First-principles data

Compound, Symmetry, System, Theory, Remark, Result, observed
Hg2Al3GaSe4Te4, No. 5, -, GAM, -, reciprocal of the direction-averaged inverse hole effective mass 0.304 m₀, -
tetragonal BaO2, I4/mmm, "Si substituting for O, 1 in 16", HSE06, doubtful: it includes the strain energy of another functional's geometry, energy of substitution 4.0 eV, -
InGa2P2Sb, No. 8, -, r2SCAN, -, "reciprocal of the direction-averaged inverse hole effective mass 0.145 m₀; E_mix (ref. Ga3P2Sb and In3P2Sb, both Cm) 20.08 meV/atom", -
BaPtAuBi2, No. 11, -, HSE06, doubtful: it includes the strain energy of another functional's geometry, ΔE_f -0.7 eV per atom, -
Heusler Co2FeSi, -, -, PBEsol+SOC, -, density of states N(E) averaged over approximately E_F ± 0.4 eV 1.125 states/eV per atom; largest on-site spin moment 2.698 μB; magnitude of the largest atomic orbital magnetic moment 0.067 μB, "ordered moment 2.6 μB (L2_1 full Heusler, for Fe, 300 K, XMCD at L2)"
PbFCl-type BiOBr, -, "sheet, 3 monolayers", PBEsol+D3(BJ), -, IP 7.1 eV, "BiOBr (P4/nmm): ionisation energy 5.94 eV (as-prepared powder, UPS)"
SrMgPd2Ga, I-4m2, "(100) surface, 4.2 Å film", PBEsol, doubtful, density of states N(E) averaged over approximately E_F ± 0.2 eV 0.433 states/eV per atom, -
Cs3PoSe, No. 174, "neutral V_{Po} (site 2 of 2), 30-atom host supercell", r2SCAN, -, mean outward displacement of first-shell atoms from the defect site 0.134 Å; largest displacement of a host atom 0.179 Å, -
Ta3WMo, No. 12, -, EAM (force field), -, "shear modulus (VRH average) 90.06 GPa; Young's modulus (Voigt–Reuss–Hill average) 237.8 GPa; ν_VRH 0.320; longitudinal wave velocity of the polycrystalline aggregate 4.608 km s⁻¹; speed of sound (shear waves, polycrystal) 2.369 km s⁻¹; Debye temperature from elastic wave velocities 307.0 K", -
Pt2Ge, No. 157, "Bi_{Ge} (site 1 of 2), substituted fraction x = 1/18", GAM, -, density of states N(E) averaged over approximately E_F ± 0.4 eV 0.206 states/eV per atom, -
Sc3GeN (101), No. 127, 7.1 Å thick film, r2SCAN, -, electron work function 3.0 eV, -
Nb3Ni5Sb5, No. 1, "Mo_{Nb} (site 1 of 2), substituted fraction x = 1/6", HSE06, -, calculated widest band gap in the vicinity of the Fermi level 0.550 eV; calculated energy gap between occupied and unoccupied states 0.000 eV, -
Ti2SnN, -, "(11-20) film, about 8 Å thick (on the ordered crystal's own axes), with Pb for the outermost Sn", r2SCAN, -, density of states N(E) averaged over approximately E_F ± 0.2 eV 0.593 states/eV per atom, -
MgHfPtZn (110), No. 216, 9.1 Å thick film, HSE06, -, density of states N(E) averaged over approximately E_F ± 0.2 eV 0.407 states/eV per atom, -
ordered Hg0.25Zn0.75Se, No. 156, -, TPSS, -, calculated widest band gap in the vicinity of the Fermi level 0.407 eV; calculated energy gap between occupied and unoccupied states 0.407 eV, -
RuNi5Al6 (010), No. 65, 12.3 Å thick film, PBEsol, -, density of states N(E) averaged over approximately E_F ± 0.2 eV 0.511 states/eV per atom, -